Simulation summary

As measured, NbPt3 (Pmmn) has a = 4.564, b = 5.534 Å (cell quoted from ICSD 645212, on the paper's own axes). NbPt3 [Pmmn] (-1% biaxial strain in the (001) plane) was studied in r²SCAN, where its lattice constant a equals 4.544 Å, its lattice parameter b equals 5.516 Å, its c lattice constant equals 4.944 Å, its calculated density equals 18.17 g/cm³, its mean distance to the closest neighbouring atom equals 2.756 Å and its shortest Pt–neighbor distance in the first coordination shell equals 2.755 Å.
Within r²SCAN, V₄W₅ [C2/m, monoclinic] is found to have a lattice constant a of 9.322 Å, a lattice parameter b of 4.343 Å, a c lattice constant of 8.021 Å, a calculated density of 14.09 g/cm³, a mean distance to the closest neighbouring atom of 2.659 Å and a β (conventional cell) of 125.4 degrees.